DFT results

Q: What does PET-MAD-S 1.6+D3(BJ) (machine-learned potential) give for ZnWO4 (space group P2/c) (-1% biaxial strain in the (010) plane)?
A: The volume is 11 Å³ per atom.
Measurements on unstrained ZnWO4 (P2/c) find a volume of 11.03 Å³/atom (diffraction).

Task: estimate the SevenNet-0 (machine-learned potential) result for MnAl2B2 (space group P4/mbm).
Answer: volume 10 Å³ per atom

Q: What does PBEsol give for Cd6SSe4Te (space group #156)?
A: The volume is 29 Å³ per atom.

Q: What does MS-PBEl give for PtNiAl2 (space group #119)?
A: The volume is 13 Å³ per atom.

Task: estimate the PET-OMat-S (machine-learned potential) result for TiFeSi (space group #194).
Answer: volume 13 Å³ per atom
In the lab, TiFeSi (Ima2) shows a volume of 13.23 Å³/atom (diffraction).

Task: estimate the rev-vdW-DF2 result for Sn3STe5 (space group P3m1) (remark: doubtful).
Answer: volume 29 Å³ per atom

Q: What does MACE-MPA-0+D3(BJ) (machine-learned potential) give for Na2SrSe2 (space group #164)?
A: The volume is 27 Å³ per atom.

Q: What does PET-MAD-S 1.6 (machine-learned potential) give for Ca3LaRh4Sn8 (space group #8) (at a pressure of 3 GPa)?
A: The volume is 22 Å³ per atom.

Task: estimate the SevenNet-0 (machine-learned potential) result for Cu4Ag5 (space group #139).
Answer: volume 15 Å³ per atom

Q: What does r²SCAN+D3(BJ) give for CS2 (space group #205) (at a pressure of 1.5 GPa)?
A: The volume is 23 Å³ per atom.

Q: What does revTPSS give for SnGe (space group C2/m)?
A: The volume is 22 Å³ per atom.

Q: What does PET-OMat-S (machine-learned potential) give for La3FeO6 (space group #36)?
A: The volume is 16 Å³ per atom.

Task: estimate the PET-OMat-S (machine-learned potential) result for CuMoF6 (space group #148).
Answer: volume 14 Å³ per atom

Q: What does r2SCAN give for ordered PtGe0.5Sn0.5 (space group #38)?
A: The volume is 19 Å³ per atom.

Task: estimate the rev-vdW-DF2 result for TiSTe (space group #156).
Answer: volume 23 Å³ per atom

Task: estimate the MACE-MPA-0 (machine-learned potential) result for Mg2Y2O5 (space group #194).
Answer: volume 15 Å³ per atom